DFT results

Crystal; Space group; Case; Functional; Result; expt.
fluorite-type LaH₂; -; -; r2SCAN; "lattice parameter a 5.659 angstrom; density 5.165 g/cm³; ⟨dNN⟩ 2.450 angstrom"; a = 5.667 Å (fluorite, X-ray diffraction), density 5.14 g/cm³ (fcc)
NiW; Pmm2; -1.5% biaxial strain in the (001) plane; PBEsol; "lattice parameter a 2.594 angstrom; b lattice parameter 3.640 angstrom; c lattice constant 8.212 angstrom; density 15.58 g/cm³; ⟨dNN⟩ 2.550 angstrom; shortest bond length from Ni to its first coordination sphere 2.511 angstrom"; -
YLuSi2O7; C2; at 3 GPa; PBEsol; "lattice parameter a 6.778 angstrom; b lattice parameter 8.800 angstrom; c lattice constant 4.704 angstrom; density 5.220 g/cm³; ⟨dNN⟩ 1.734 angstrom; shortest bond length from O to its first coordination sphere 1.625 angstrom"; -
BaHgGeSe₄; Ama2; -; r2SCAN; "lattice parameter a 11.39 angstrom; b lattice parameter 11.16 angstrom; c lattice constant 6.770 angstrom; density 5.609 g/cm³; ⟨dNN⟩ 2.533 angstrom; shortest bond length from Se to its first coordination sphere 2.330 angstrom"; a = 11.255, b = 11.033, c = 6.685 Å (153 K, diffraction, on the paper's own axes), density 5.812 g/cm³ (orthorhombic, 153 K, X-ray density)
Pb₄SnSe₅; I4/mmm; uniaxial strain ε = -0.8% along [001]; PBE; "lattice parameter a 4.380 angstrom; c lattice constant 30.70 angstrom; density 7.571 g/cm³; ⟨dNN⟩ 3.050 angstrom; shortest bond length from Se to its first coordination sphere 3.013 angstrom; first-shell Se bond distance (max.) 3.114 angstrom"; -
HfWSbP; Imm2; -1.2% biaxial strain in the (001) plane; PBE; "lattice parameter a 3.383 angstrom; b lattice parameter 3.610 angstrom; c lattice constant 12.24 angstrom; density 11.44 g/cm³; ⟨dNN⟩ 2.572 angstrom; shortest bond length from Sb to its first coordination sphere 2.752 angstrom"; -
Cu₃VO₄; I4̄2m; -; PBE; "lattice parameter a 4.591 angstrom; c lattice constant 9.052 angstrom; density 5.319 g/cm³; ⟨dNN⟩ 1.881 angstrom; shortest bond length from V to its first coordination sphere 1.777 angstrom; first-shell V bond distance (max.) 1.777 angstrom"; -
FePd; R3̄m; -; PBE; "lattice parameter a 2.716 angstrom; c lattice constant 13.06 angstrom; density 9.691 g/cm³; ⟨dNN⟩ 2.682 angstrom"; -
MgAg5Cd4; P4/mmm; -1% biaxial strain in the (110) plane; r2SCAN; "lattice parameter a 3.389 angstrom; c lattice constant 15.99 angstrom; density 9.165 g/cm³; ⟨dNN⟩ 2.857 angstrom; shortest bond length from Cd to its first coordination sphere 2.867 angstrom; first-shell Cd bond distance (max.) 3.389 angstrom"; -
Au₂In₅; I4/mmm; pressurized to 8 GPa; PBE; "lattice parameter a 3.242 angstrom; c lattice constant 28.30 angstrom; density 10.81 g/cm³; ⟨dNN⟩ 3.015 angstrom"; -
γ′-Ni₃Ga; -; -; PBEsol; "lattice parameter a 3.530 angstrom; density 9.276 g/cm³; ⟨dNN⟩ 2.496 angstrom"; a = 3.585 Å (AuCu3 type)
Ni₂Al₅; I4/mmm; uniaxial strain ε = -1.2% along [110]; PBEsol; "lattice parameter a 2.805 angstrom; c lattice constant 24.26 angstrom; density 4.389 g/cm³; ⟨dNN⟩ 2.556 angstrom; shortest bond length from Al to its first coordination sphere 2.446 angstrom; first-shell Al bond distance (max.) 2.895 angstrom"; -